Al1 B2 Bi1 O6 (R-3, no. 148) by HSE06 -> calculated smallest direct gap 5.80 eV, calculated band-gap energy (incl. SOC) 4.48 eV, density 5.77 g/cm^3
AlSnF7 (Imma) by HSE06 -> calculated smallest direct gap 7.41 eV
Al1 F1 Ge3 H1 K1 Mg6 O14 (P-1, no. 2) by HSE06 -> calculated smallest direct gap 5.08 eV
Ga1 Rb1 S2 (C2/c, no. 15) by HSE06 -> calculated smallest direct gap 3.85 eV
Cs1 Hg1 Se3 Tb1 (Cmcm, no. 63) by HSE06 (remark: 4f levels left out) -> calculated smallest direct gap 2.33 eV, calculated band-gap energy (incl. SOC) 2.23 eV
Cd2 Co1 Mn1 O10 Si2 (P-1, no. 2) by HSE06 -> calculated smallest direct gap 2.00 eV
Bi3 In5 O12 (Ia-3d, no. 230) by r2SCANh -> calculated smallest direct gap 3.69 eV, calculated band-gap energy (incl. SOC) 3.22 eV, density 8.04 g/cm^3, formation energy with respect to competing phases 129 meV per atom
LiCdBeGaO4 (Pc) by HSE06 -> calculated smallest direct gap 4.10 eV
Ba2SeS (R-3m) by HSE06 -> calculated smallest direct gap 3.13 eV, calculated band-gap energy (incl. SOC) 2.80 eV, density 4.61 g/cm^3, formation energy with respect to competing phases 5 meV per atom
Ag2ZnSiSe4 (I222) by HSE06 -> calculated smallest direct gap 1.60 eV
NbAsO5 (niobyl arsenate) (P-1, no. 2) by HSE06 -> calculated smallest direct gap 4.06 eV
Li1 N5 Sc2 Ti2 (P-1, no. 2) by HSE06 -> calculated smallest direct gap 1.79 eV, density 4.30 g/cm^3
Ba1 S4 W1 (I41/a, no. 88) by HSE06 -> calculated smallest direct gap 2.34 eV, calculated band-gap energy (incl. SOC) 2.27 eV
Al2 In4 O9 (Cmcm, no. 63) by HSE06 -> calculated smallest direct gap 3.54 eV, calculated band-gap energy (incl. SOC) 3.30 eV
Ga2 Os1 (Fddd, no. 70) by HSE06 -> calculated smallest direct gap 1.58 eV, calculated band-gap energy (incl. SOC) 1.21 eV
Al1 Os2 Ta1 (Fm-3m, no. 225) by HSE06 -> calculated smallest direct gap 0.93 eV, calculated band-gap energy (incl. SOC) 0.19 eV
Ga2 P2 S1 Zn1 (Pmn21, no. 31) by HSE06 -> calculated smallest direct gap 2.61 eV
Bi2 O5 Sr2 (Pnma, no. 62) by HSE06 -> calculated smallest direct gap 3.33 eV, calculated band-gap energy (incl. SOC) 3.22 eV, density 6.48 g/cm^3 [measured: Bi2 O5 Sr2 (phase not stated): density 6.628 g/cm³ (from XRD lattice parameters)]
SrCa3Se4 (P-3m1) by HSE06 -> calculated smallest direct gap 3.44 eV, calculated band-gap energy (incl. SOC) 3.02 eV
Cd2 F2 O1 (P-3m1, no. 164) by HSE06+D3 -> calculated smallest direct gap 2.40 eV, calculated band-gap energy (incl. SOC) 2.38 eV, density 7.13 g/cm^3, formation energy with respect to competing phases 75 meV per atom
La3AgO6 (P2/m) by HSEsol -> calculated smallest direct gap 2.78 eV, calculated band-gap energy (incl. SOC) 2.63 eV, density 6.89 g/cm^3, formation energy with respect to competing phases 19 meV per atom
SrSeO3 (strontium selenite) (Pnma, no. 62) by HSE06 -> calculated smallest direct gap 5.76 eV
Al1 I1 Se1 (Pnma, no. 62) by HSE06 -> calculated smallest direct gap 2.56 eV
LiGaTe2 (P-4m2) by HSE06 -> calculated smallest direct gap 1.52 eV, calculated band-gap energy (incl. SOC) 1.22 eV [measured: LiGaTe2 (I-42d): band gap 2.41 eV; LiGaTe2 (chalcopyrite, I-42d): band gap 2.31 eV]